[GGA-PBEsol] marcasite-type RuTe2 [Pnnm]: cell length a = 5.266 Å, length of lattice vector b = 6.382 Å, c-axis length = 4.016 Å, ρ = 8.766 g/cm3, mean nearest-neighbor separation = 2.611 Å, shortest interatomic distance = 2.611 Å; vs experiment: a = 5.292, b = 6.404, c = 4.012 Å (on the paper's own axes); RuTe2 (pyrite, Pa-3): density = 9.066 g/cm³
[GGA-PBE] rhombohedral Ti3La4O12 [No. 148]: cell length a = 5.597 Å, c-axis length = 26.38 Å; vs experiment: a = 5.551, c = 26.178 Å (12R)
[GGA-PBEsol] Ta2V [I4/mmm]: cell length a = 3.169 Å, c-axis length = 9.637 Å
[r²SCAN] orthorhombic IrNiSi2 [No. 31]: cell length a = 3.449 Å, length of lattice vector b = 5.231 Å, c-axis length = 5.889 Å
[GGA-PBEsol] α-AlLiO2 [No. 166]: cell length a = 2.802 Å, c-axis length = 14.19 Å; vs experiment: a = 2.8, c = 14.216 Å (powder, X-ray diffraction)
[GGA-PBEsol] SnSiGe2 [P3m1], B substituting for Si (site 2 of 3), 1 in 9: cell length a = 4.050 Å, c-axis length = 20.38 Å, mean dopant-site bond length (CN = 4) = 2.172 Å, per-atom volume change ΔV/V_0 = -2.578 %
[GGA-PBEsol] Ni3Al2 [P4/mmm]: cell length a = 2.872 Å, c-axis length = 13.87 Å
[GGA-PBEsol] CdHgSe2 [P3m1], Ga substituting for Cd, 1 in 9: cell length a = 4.342 Å, c-axis length = 6.999 Å, mean dopant-site bond length (CN = 4) = 2.478 Å, per-atom volume change ΔV/V_0 = -0.372 %
[PBE+D3(BJ)] trigonal NbWS2Se2 [No. 156], P_Se (next to 3 Nb), 1 of 8 replaced: cell length a = 3.281 Å, c-axis length = 12.27 Å, mean dopant-site bond length (CN = 3) = 2.465 Å, per-atom volume change ΔV/V_0 = -0.979 %
[r²SCAN] beta-HGaO2 [No. 31], Mg_Ga, 1 of 8 replaced: cell length a = 2.977 Å, length of lattice vector b = 4.387 Å, c-axis length = 4.891 Å, mean dopant-site bond length (CN = 6) = 2.062 Å, per-atom volume change ΔV/V_0 = 1.173 %
[GGA-PBE] CaGeSi [Cm], As substituting for Si, 1 in 12: cell length a = 6.786 Å, length of lattice vector b = 3.921 Å, c-axis length = 5.755 Å, mean dopant-site bond length (CN = 3) = 2.583 Å, per-atom volume change ΔV/V_0 = 0.153 %
[GGA-PBE] tetragonal ZrHf7C8 [No. 123]: cell length a = 4.654 Å, c-axis length = 9.310 Å
[PBE+D3(BJ)] trigonal Hg2Sb2Te5 [No. 164]: cell length a = 4.318 Å, c-axis length = 16.48 Å
[r²SCAN] triclinic In2Mg3SiO8 [No. 1], F_O (site 3 of 8), 1 of 16 replaced: cell length a = 3.404 Å, length of lattice vector b = 5.823 Å, c-axis length = 8.551 Å, mean dopant-site bond length (CN = 2) = 1.917 Å, per-atom volume change ΔV/V_0 = 4.316 %
[GGA-PBE] InLiO [P4/mmm]: cell length a = 3.030 Å, c-axis length = 4.517 Å, ρ = 5.515 g/cm3, mean nearest-neighbor separation = 2.181 Å, shortest interatomic distance = 2.143 Å
[LDA] WSe2, 2D form: cell length a = 3.235 Å, length of lattice vector b = 5.832 Å, mean nearest-neighbor separation = 2.519 Å, height difference Δz between the highest and lowest atoms = 3.741 Å, mean nearest-neighbour (NN) distance of selenium for a coordination number of 3 = 2.544 Å